DFT results

Crystal; Space group; Case; Functional; Remark; Highest Γ-point phonon frequency [1/cm]; observed
antifluorite lithium sulphide; -; -; DFT-LDA; without LO-TO splitting; 400; highest zone-centre phonon = 373 cm⁻¹ (powder, Raman spectroscopy)
ScCo2Hf; Fm-3m; -; DFT (PBEsol); without LO-TO splitting; 254; -
Ta3S2 (tantalum sulfide); No. 139; -; r²SCAN+rVV10; without LO-TO splitting; 317; -
Zr-Ni-Cu-Al compound ZrNiCuAl; No. 187; -; EAM (force field); without LO-TO splitting; 303; -
RbCdP; P63/mmc; on the lattice of KCdP; DFT (r2SCAN); without LO-TO splitting; 282; -
AcAg2BS4; No. 23; uniaxial strain ∥ [100]: -1.2%; PET-OMat-S (machine-learned potential); without LO-TO splitting; 615; -
CdHg4Te5 (cadmium mercury telluride); No. 160; -; PET-MAD-S 1.6 (machine-learned potential); without LO-TO splitting; 146; Hg0.8Cd0.2Te (alloy, F-43m): highest zone-centre phonon = 151.5 cm⁻¹ (film, 300 K, far-infrared reflectivity)
Hg2AlBiO6; R3; -; MACE-MPA-0 (machine-learned potential); without LO-TO splitting; 572; -
W-Ru-Ni compound W2RuNi; No. 25; uniaxial strain ∥ [001]: -1%; DFT (r2SCAN); without LO-TO splitting; 239; -
TiVNi2Si4 (titanium vanadium nickel silicide); No. 123; -; DFT (PBEsol); without LO-TO splitting; 407; -
FGaSe; No. 160; under an applied pressure of 6 GPa; r²SCAN+D3(BJ); without LO-TO splitting; 636; -
In4GaSb5; Imm2; -; DFT (r2SCAN); without LO-TO splitting; 202; -
Cd5MgS2Te4; No. 156; -; PET-MAD-S 1.6 (machine-learned potential); without LO-TO splitting; 362; -
Al4PAs2Sb; P-42m; -1.2% uniaxial strain along [110]; DFT (r2SCAN); without LO-TO splitting; 403; -
TiNb2Sb (titanium niobium antimonide); No. 40; -; DFT (PBEsol); without LO-TO splitting; 247; -
hcp elemental silver; No. 194; under +2.25% shear between [0001] and [11-20]; DFT (r2SCAN); without LO-TO splitting; 161; -